Computed values

crystal; space group; system; functional; remark; result; experiment
Zn₂CaS₂Se; P3m1; -; DFT-PBEsol; -; static εr 9; -
Ba3ZrTi2O9; P4mm; -1% biaxial strain in the (001) plane; SevenNet-l3i5 (machine-learned potential); -; atomic volume 14 Å³ per atom; -
Ga2Al2P3As; Amm2; -; GFN1-xTB (tight binding); -; atomic volume 22 Å³ per atom; -
zinc-blende indium monoarsenide; -; -; DFT-PBE; without LO-TO splitting; top zone-centre optical mode 201 cm⁻¹; highest zone-centre phonon 216.3 cm⁻¹ (Raman line scan)
ordered HgS₀.₅Se₀.₅; P3m1; +0.5% uniaxial strain parallel to [0001]; DFT (LDA); -; "E_strain 0.130 meV per atom; axial stress under uniaxial loading (tensile positive) 0.341 GPa"; -
WTaGe2Si2; P4mm; -; PET-MAD-S 1.6 (machine-learned potential); -; "C44 169.2 GPa; Poisson's ratio νH in the Hill approximation 0.167; longitudinal sound velocity vl (polycrystalline) 5.785 km s⁻¹; transverse sound velocity vt of the polycrystalline aggregate 3.658 km s⁻¹; θD^el 490.1 K"; -
NiAs-type baria; P6₃/mmc; -; DFT-PBE; -; "lowest optical-branch frequency at the BZ center (negative for an imaginary mode) 74.53 cm⁻¹; mean high-frequency relative permittivity 4.493; static refractive index n(0) averaged over directions 2.120; ne − no 0.057"; BaO (Fm-3m): electronic permittivity 3.9 (square of refractive index), refractive index 1.98 (at 589 nm, made by fusion)
WSTe; P3̄m1; (0001)-plane biaxial strain: -2.25%; DFT (LDA); -; atomic volume 20 Å³ per atom; -
MoTi₃N₂; Imm2; +3% uniaxial strain parallel to [001]; revTPSS; -; electronic DOS in a window of about ±0.2 eV centered on the Fermi energy 0.700 states/eV per atom; -
SnSi₃C₂Ge₂; Pmm2; uniaxial ε_[010] = +1.5%, ε⊥ = 0; DFT-PBEsol; -; "mean nearest-neighbour distance 2.080 Å; shortest bond length from Ge to its first coordination sphere 2.372 Å; maximum first-shell bond length around germanium 2.447 Å"; -
Mg4SeTe3; P-4m2; -; MS2; -; harmonic mean of the directional hole effective masses 0.534 m_e; -
Co₃RuGeSi₃; R3; -; PET-OMat-S (machine-learned potential); -; atomic volume 12 Å³ per atom; -
ZnTi₂N₂; P4mm; -; DFT-PBE; without LO-TO splitting; top zone-centre optical mode 622 cm⁻¹; -
Cu₆TeSe₅; P3m1; (0001) biaxial strain, ε∥ = +2%, ε⊥ = 0; PET-MAD-S 1.6 (machine-learned potential); -; "E_strain 6.798 meV per atom; ⟨σ∥⟩ (tension positive) 2.883 GPa"; -
SnLi₂TeO₆; R3; -; SevenNet-l3i5 (machine-learned potential); -; "C44 87.62 GPa; Poisson's ratio νH in the Hill approximation 0.233; longitudinal sound velocity vl (polycrystalline) 6.432 km s⁻¹; transverse sound velocity vt of the polycrystalline aggregate 3.797 km s⁻¹; θD^el 567.1 K"; -
Al₂ScLaO₆; I4̄2m; -; SevenNet-0 (machine-learned potential); without LO-TO splitting; top zone-centre optical mode 747 cm⁻¹; -